Computed values

MACE-MPA-0 (machine-learned potential) predicts that SnZn<sub>6</sub>O<sub>7</sub> in Imm2, no. 44 has a volume of 13.3 Å³ per atom.

PET-MAD-S 1.6+D3(BJ) (machine-learned potential) predicts that beta-Ge<sub>3</sub>N<sub>4</sub> (initial space group P63/m) has an energy relative to the P31c structure of 0.20 meV/atom.

PBEsol predicts that AgCuAu2Sn2 in Cmcm (+1.2% biaxial strain in the (001) plane) has a density of states within about 0.4 eV of the Fermi level of 0.331 states/eV per atom and a mean in-plane stress, positive in tension of 1.905 GPa.

PBE predicts that AgLiTaNbO<sub>6</sub> in R3, no. 146 (+1% [0001] uniaxial strain) has a volume of 12.0 Å³ per atom.

PBE predicts that an ultrathin sheet of SnCdSe<sub>2</sub> has a mean electron mass of 0.32 electron masses.

SCAN predicts that Zr<sub>2</sub>CN in Pmmn, no. 59 (remark: doubtful: it includes the strain energy of another functional's geometry) has an energy relative to the Pm order of 3.209 meV/atom.

r2SCAN gives Ta<sub>6</sub>CN<sub>2</sub> in P312, no. 149 (ε<sub>biax</sub> = +1.6% in the (10-10) plane) a volume of 13.7 Å³ per atom.

PBE gives MgCoO<sub>2</sub> in R-3m, no. 166 a density of states within about 0.2 eV of the Fermi level of 0.695 states/eV per atom, a mean Fermi velocity of 1.174 10⁵ m/s, a spin polarisation near the Fermi level of -100 % and a largest spin moment on one atom of 2.572 μB.

optB88-vdW gives CrO<sub>3</sub> in Ama2, no. 40 (+3% [100] uniaxial strain) a calculated band gap of 1.82 eV. In experiments on unstrained CrO3 (Ama2), the optical gap is 2.0 eV.

PBE gives InBNP in P3m1, no. 156 a volume of 14.1 Å³ per atom.

PET-OMat-S (machine-learned potential) gives Zr<sub>8</sub>Al<sub>4</sub>CN<sub>3</sub> in P-3m1, no. 164 an energy of formation of -1.02 eV per atom.

PBE+D3(BJ) gives Sn<sub>2</sub>S<sub>3</sub>Se in Cm, no. 8 (ε<sub>biax</sub> = -0.75% in the (100) plane) a volume of 23.2 Å³ per atom.

PBEsol gives ZrRuSi in P-62m, no. 189 (at 12 GPa) a change in volume of -5.070 %.

r2SCAN predicts that BaPbHf<sub>2</sub>O<sub>6</sub> in P4/mmm, no. 123 has a calculated smallest direct gap of 4.162 eV.

r2SCAN predicts that Al<sub>2</sub>AsSb in P-4m2, no. 115 has a hole mass (harmonic mean over directions) of 0.223 m_e.

r2SCAN predicts that Ta in Im-3m has a density of states within about 0.2 eV of the Fermi level of 1.266 states/eV per atom and a mean Fermi velocity of 6.124 10⁵ m/s.

PBE gives Sn3Si5 in R3m a calculated band gap of 0.00 eV.

HSE06@PBE predicts that Ca<sub>2</sub>BiNbO<sub>6</sub> in Pmm2, no. 25 has a calculated smallest direct gap of 3.127 eV.

r2SCAN gives In2GaAs2Sb in Cm (+0.8% biaxial strain in the (100) plane) a volume of 28.9 Å³ per atom.

PBEsol gives Na<sub>2</sub>SbNbO<sub>6</sub> in R-3, no. 148 a bulk modulus of 147 GPa.

PBEsol gives YSc<sub>4</sub>InN<sub>6</sub> in Amm2, no. 38 (ε<sub>biax</sub> = -1.2% in the (001) plane) an energy relative to the unstrained cell of 2.885 meV/atom and a mean in-plane stress, positive in tension of -2.597 GPa.

PET-OMat-S (machine-learned potential) gives TiTaMoAl9 in Fmm2 a bulk modulus of 125 GPa.

LDA gives CdS in P6<sub>3</sub>mc, no. 186 (under +2.4% shear between [11-20] and [1-100]) a hole mass (harmonic mean over directions) of 0.245 m_e. Measurements on unstrained CdS (phase not stated) find a hole mass of 0.8 m_e (weighted average).

LDA gives TiN (+1.5% [001] uniaxial strain) a volume of 9.2 Å³ per atom. Experimentally, unstrained TiN (Fm-3m) has a volume of 9.51 Å³/atom (diffraction).

PBEsol gives Sb2WO6 in Aea2 (+3% biaxial strain in the (010) plane) (remark: doubtful) a mean electron mass of 1.34 electron masses.

PBE gives CdZnGa<sub>4</sub>O<sub>8</sub> in F-43m, no. 216 (-1.2% [110] uniaxial strain) a calculated smallest direct gap of 2.095 eV.

MACE-MPA-0+D3(BJ) (machine-learned potential) gives CSiO<sub>4</sub> in F-43m, no. 216 a longitudinal speed of sound in a polycrystal of 11.40 km/s, a transverse speed of sound in a polycrystal of 5.722 km/s and an elastic Debye temperature of 804.7 K.

PET-OMAD-S (machine-learned potential) predicts that AuInSn2 in P-3m1 has a bulk modulus of 47 GPa.

TPSS gives LaNbO<sub>4</sub> in P-4m2, no. 115 (remark: doubtful) a mean electron mass of 0.64 electron masses.

rev-vdW-DF2 predicts that Ge<sub>4</sub>SSe<sub>2</sub>Te in Pm, no. 6 (+2% [100] uniaxial strain) has a lattice constant a of 4.552 Å, a lattice constant b of 3.891 Å, a lattice constant c of 11.05 Å, a density of 5.160 g/cm³, a mean distance to the nearest neighbour of 2.557 Å and a shortest distance from S to its first shell of neighbours of 2.413 Å.

SevenNet-l3i5 (machine-learned potential) predicts that YPtSb in F-43m, no. 216 has a bulk modulus of 100 GPa.

r2SCAN predicts that scheelite HfGeO<sub>4</sub> has a lattice constant a of 4.847 Å, a lattice constant c of 10.48 Å, a density of 8.503 g/cm³, a mean distance to the nearest neighbour of 1.833 Å, a shortest distance from Hf to its first shell of neighbours of 2.119 Å and a longest distance from Hf to its first shell of neighbours of 2.249 Å. In the lab, it shows a = 4.85, c = 10.5 Å (scheelite).